Computed values

Formula; Symmetry; System; Theory; Remark; Result; experiment
Zn4TeSe3; P-43m; at 2 GPa; PBE; -; V/N 24 Å3/atom; -
Pd4Au3Ag; C2/m; +3% biaxial strain in the (100) plane, other dimensions held; PBE; doubtful; E_strained − E_unstrained 26.89 meV/atom; -
O₁₀SbTaV₂; P4; (001)-plane biaxial strain: -1.6%; PBEsol; -; "lattice parameter a 6.625 Å; lattice constant c 3.926 Å; theoretical density 5.440 g/cc; average distance from each atom to its closest neighbor 1.762 Å; minimum first-shell coordination distance d_min of O 1.704 Å; maximum first-shell bond length around oxygen 2.089 Å"; -
HfNb₂O₉Pb₃; Cmmm; (001)-plane biaxial strain: -1.2%; PBE; -; V/N 14 Å3/atom; -
elpasolite cesium silver bismuth chloride; -; (111) biaxial strain, ε∥ = -3.6%, ε⊥ = 0; PBE; -; electron effective mass 0.38 mₑ; -
As₂MoV; P-6m2; -; PBEsol; doubtful: it includes the strain energy of another functional's geometry; ΔEf -0.1 eV/atom; -
Cu₂La; P6/mmm; -; PBE; -; V/N 21 Å3/atom; volume 20.81 Å³/atom (diffraction)
Ag₃Li; Pm-3m; -; PBEsol; doubtful; "density of states within about 0.2 eV of the Fermi energy 0.334 states/eV per atom; mean Fermi velocity ⟨vF⟩ 9.343 10⁵ m/s"; -
AgCl₆InK₂; Fm-3m; -; r²SCAN; -; "Hill-averaged Poisson ratio 0.353; longitudinal sound velocity vl (polycrystalline) 3.846 km s⁻¹; speed of sound (shear waves, polycrystal) 1.833 km s⁻¹; θD from the mean sound velocity 202.5 K"; -
ReSe₄Ta; -; atomically thin sheet; PBE; -; EA 4.1 eV; -
ordered Hf₀.₅Ti₀.₅B; Pmc2₁; (001)-plane biaxial strain: -4.5%; PET-OMat-S (machine-learned potential); -; "E_strained − E_unstrained 75.20 meV/atom; mean biaxial stress (tension positive) -24.25 GPa"; -
Al₅Ni; R-3c; -; MACE-MPA-0 (machine-learned potential); -; ΔEf -0.1 eV/atom; -
Cu₂O₄Ti; Fd-3m; under 10 GPa pressure; PBEsol+U; -; magnetic moment 0.3 μB/atom; -
HfO2; P42/nmc; -3% biaxial strain in the (110) plane, other dimensions held; GW (G0W0 from PBE); -; calculated electronic band gap 6.2 eV; unstrained HfO2 (P21/c): band gap 5.9 eV
galena (lead(II) sulfide); Fm-3m; -; PBEsol; -; V/N 26 Å3/atom; volume 25.86 Å³/atom (120 K, diffraction)
TaGaSi; P3212; -; PBEsol; -; density of states within about 0.2 eV of the Fermi energy 0.390 states/eV per atom; -